θ-Ni2Si (P63/mmc): theory against experiment

Density: calculated: DFT-PBE 7.303 g/cm³; DFT (LDA) 7.757 g/cm³; DFT (r2SCAN) 7.56 g/cm³; DFT-PBEsol 7.58 g/cm³ | measured: 7.91 g/cm³ (θ, hexagonal, high-temperature); 7.88 g/cm³ (θ, hexagonal, X-ray)
Lattice constant a: calculated: DFT-PBE 3.913 Å; DFT-PBEsol 3.87 Å; DFT (LDA) 3.841 Å; DFT (r2SCAN) 3.872 Å | measured: 3.805 Å (Ni2In type, high-temperature θ form); 3.797 Å (NiAs type, high-temperature phase, above 1214 C); 3.836 Å (diffraction)
Volume: calculated: revTPSS 10.56 Å³/atom; PW91 10.99 Å³/atom; DFT-PBE 11.03 Å³/atom; DFT (r2SCAN) 10.65 Å³/atom; PET-OMat-S (machine-learned potential) 10.95 Å³/atom; hybrid DFT (HSE06) 10.62 Å³/atom; MACE-MPA-0 (machine-learned potential) 10.98 Å³/atom; DFT (LDA) 10.36 Å³/atom; GFN1-xTB (tight binding) 12.71 Å³/atom; DFT-PBEsol 10.62 Å³/atom; LAK 11.03 Å³/atom; SevenNet-0 (machine-learned potential) 10.94 Å³/atom; rev-vdW-DF2 10.88 Å³/atom; AM05 10.61 Å³/atom | measured: 10.22 Å³/atom (diffraction)
Lattice constant c: calculated: DFT (r2SCAN) 4.924 Å; DFT-PBEsol 4.914 Å; DFT-PBE 4.988 Å; DFT (LDA) 4.874 Å | measured: 4.89 Å (θ (Ni2In type)); 4.948 Å (diffraction)